Computed values

## rhombohedral Rb2TeCl3Br3 (R3m, No. 160), under uniaxial strain of +4.5% in the [11-20] direction, other dimensions fixed
HSE06@PBE results
calculated smallest direct gap: 3.179 eV

## In4Se3S, sheet
PBE results
remark: doubtful
ionization potential: 6.0 eV

## orthorhombic Nb2SiS (Imm2, No. 44)
SevenNet-0 (machine-learned potential) results
Voigt–Reuss–Hill shear modulus: 46.85 GPa
modulus of elasticity (Hill average): 123.9 GPa
VRH Poisson's ratio: 0.322
longitudinal acoustic velocity (polycrystalline average): 5.368 km s⁻¹
polycrystalline transverse sound velocity: 2.751 km s⁻¹
Debye temperature from elastic constants: 360.4 K

## BaSrRu2O6 (Imm2), -2.4% biaxial strain in the (001) plane
PBE results
magnetization M: 0.4 Bohr magnetons per atom

## rhombohedral Mn2Fe5 (R-3m, No. 166)
MEAM (force field) results
Voigt–Reuss–Hill shear modulus: 41.06 GPa
modulus of elasticity (Hill average): 113.5 GPa
elastic stiffness constant C11: 240.6 GPa
elastic stiffness constant C12: 131.0 GPa
elastic stiffness constant C13: 110.7 GPa
elastic stiffness constant C33: 259.2 GPa

## monoclinic ZrSSe (C2/m, No. 12)
PBE+D3(BJ) results
mean atomic volume: 23 Å³ per atom

## GaAl2BN4 (P3m1)
SevenNet-0 (machine-learned potential) results
lowest ω_opt(Γ) (< 0 if imaginary): 111.7 cm^-1

## theta-Al2O3, uniaxial strain ∥ [010]: +1.5%
PBE results
elastic strain energy: 2.184 meV/atom
σ_uniaxial (tensile > 0): 4.811 GPa

## zinc-blende CdS (F-43m, No. 216)
PBEsol results
Voigt–Reuss–Hill shear modulus: 17.74 GPa
modulus of elasticity (Hill average): 48.56 GPa
elastic stiffness constant C11: 74.37 GPa
elastic stiffness constant C12: 55.04 GPa
elastic stiffness constant C44: 26.63 GPa
experimental value: CdS (P63mc): Young's modulus 42 GPa; CdS (hexagonal, P63mc): shear modulus 15 GPa (polycrystal, 293 K)

## HfWO5 (I4mm), at 20 GPa
HSEsol results
calculated smallest direct gap: 2.809 eV

## cristobalite-like GeSe2 (I-42d), -2.4% uniaxial strain along [100], other dimensions held
HSE06 results
remark: doubtful: it includes the strain energy of another functional's geometry
elastic strain energy: 7.731 meV/atom

## villiaumite (NaF), at p = 3 GPa
r2SCAN results
lattice parameter a: 4.503 Å
density: 3.054 g/cm³
mean nearest-neighbour distance: 2.252 Å
distance from fluorine to the closest atom in its first coordination shell: 2.252 Å
longest F bond length in the first coordination shell: 2.252 Å
(V − V_0)/V_0: -5.058 %
experimental value: NaF (Fm-3m) at ambient pressure: a = 4.62 Å (298 K); NaF (villiaumite, Fm-3m) at ambient pressure: density 2.8 g/cm³

## trigonal Zn3S2Se (P3m1, No. 156), ordered P3m1 structure with 17% unlike-atom pairs
PET-OMat-S (machine-learned potential) results
mean atomic volume: 21 Å³ per atom

## cubic BaSrZr2O6 (Fm-3m, No. 225)
PBEsol results
mean atomic volume: 14 Å³ per atom

## monoclinic Ge4C (C2/m, No. 12)
PET-OMat-S (machine-learned potential) results
lowest ω_opt(Γ) (< 0 if imaginary): 64.18 cm^-1

## hexagonal WMo2ReS8 (P-6m2, No. 187)
GFN1-xTB (tight binding) results
remark: doubtful: it relaxed to a cell whose proportions differ from the given one's by over 8%; without LO-TO splitting
ω_max(Γ): 438 cm^-1

## trigonal YInAl2O6 (P-3m1, No. 164)
r2SCAN results
calculated smallest direct gap: 3.639 eV

## trigonal Ag2CoGeO4 (P-3m1, No. 164)
PBE+D2 results
DOS near E_F (about ±0.2 eV): 0.317 states/eV per atom

## TiMo2Te6, ultrathin sheet
PBEsol results
mean nearest-neighbour distance: 2.697 Å
geometric thickness (center to center of the outermost atoms): 3.943 Å
lattice parameter a: 3.528 Å
unit-cell edge length b: 18.55 Å
mean Te-site bond distance (CN = 3): 2.741 Å

## CoPd2Si6 (I4/mmm), on the lattice of CoNi2Si6
r2SCAN results
DOS near E_F (about ±0.2 eV): 0.102 states/eV per atom

## monoclinic Ru2RhCo (P2/m, No. 10)
rVV10 results
formation energy from the elements: 0.1 eV per atom

## tetragonal GeSi2 (I-4m2, No. 119)
PBE results
mean atomic volume: 21 Å³ per atom

## orthorhombic HfNiSi2 (Pmma, No. 51), at p = 3 GPa
PBE results
DOS near E_F (about ±0.2 eV): 0.444 states/eV per atom

## tetragonal MgLa6Al (P4/mmm, No. 123), uniaxial strain ∥ [001]: +2%
PBEsol results
lattice parameter a: 4.921 Å
lattice constant c: 10.10 Å
density: 6.009 g/cm³
mean nearest-neighbour distance: 3.465 Å
distance from magnesium to the closest atom in its first coordination shell: 3.480 Å
longest Mg bond length in the first coordination shell: 3.591 Å